{"compound": "2H-WSe2", "space_group": "P63/mmc", "system": "-0.5% uniaxial strain along [11-20]", "method": "HSE06+D3(BJ)", "calculated VBM–CBM gap [eV]": 1.49, "expt.": "unstrained WSe2 (P63/mmc): band gap 1.23 eV"}
{"compound": "A15 Nb3Rh", "method": "HSE12+SOC", "V/N [Å^3/atom]": 16.8, "expt.": "volume 16.73 Å³/atom (diffraction)"}
{"compound": "ZrNbB4", "space_group": "Pmmm", "system": "superlattice with 1/1 periodicity", "method": "LDA", "calculated VBM–CBM gap [eV]": 0.00}
{"compound": "Ba4Ge3O10", "space_group": "I4/mmm", "system": "-1.5% axial strain in the [110] direction", "method": "HSE06", "remark": "without LO-TO splitting", "highest phonon wavenumber at q = 0 (without LO–TO splitting) [cm^-1]": 609}
{"compound": "CdMg4SeTe4", "space_group": "I4/mmm", "system": "pressurized to 4 GPa", "method": "r2SCAN", "cell parameter a [Å]": 4.086, "c-axis lattice parameter [Å]": 28.77, "density [g/cm3]": 5.527, "average nearest-neighbour interatomic distance [Å]": 2.817, "average Cd-site bond length (6 nearest neighbors) [Å]": 2.883}
{"compound": "La4TeSe3Cl4", "space_group": "Fmm2", "method": "rVV10", "calculated VBM–CBM gap [eV]": 2.04}
{"compound": "ScTaB4", "space_group": "Immm", "method": "MS0", "remark": "doubtful: it includes the strain energy of another functional's geometry", "ΔHf [eV/atom]": -0.84}
{"compound": "TlPO4", "space_group": "I-4", "method": "SG4", "calculated VBM–CBM gap [eV]": 2.20}
{"compound": "wurtzite MgTe", "system": "+0.75% biaxial strain parallel to (0001)", "method": "r2SCAN", "strain perpendicular to the (0001) plane [%]": -0.607}
{"compound": "TaTiWMo", "space_group": "F-43m", "method": "HSE06", "calculated VBM–CBM gap [eV]": 0.00}
{"compound": "TiAuAl", "space_group": "P-6m2", "method": "rev-vdW-DF2", "density of states within about 0.2 eV of the Fermi energy [states/eV per atom]": 0.813, "average vF [10⁵ m/s]": 2.962}
{"compound": "BaSr2CaSe4", "space_group": "P2/m", "method": "LDA", "remark": "doubtful: it includes the strain energy of another functional's geometry", "ΔHf [eV/atom]": -2.04}
{"compound": "Ca4As2HI", "space_group": "R-3m", "method": "PBEsol+D3", "mh* (harmonic average over directions) [mₑ]": 0.471, "polycrystalline shear modulus in the Voigt-Reuss-Hill approximation [GPa]": 18.60, "Hill Young's modulus EH [GPa]": 47.41, "c11 [GPa]": 69.88, "c12 [GPa]": 28.68}
{"compound": "Ga7N2P2As3", "space_group": "R3m", "system": "-0.75% biaxial strain parallel to (0001)", "method": "PET-OMat-S (machine-learned potential)", "remark": "without LO-TO splitting", "highest phonon wavenumber at q = 0 (without LO–TO splitting) [cm^-1]": 556}
{"compound": "MgHfO3", "space_group": "R-3", "method": "r2SCAN", "average electron effective mass [mₑ]": 2.13}
{"compound": "InGa3Te3Se", "space_group": "P3m1", "system": "+1.5% (0001) biaxial strain, out-of-plane dimension fixed", "method": "rVV10", "remark": "without LO-TO splitting", "highest phonon wavenumber at q = 0 (without LO–TO splitting) [cm^-1]": 259}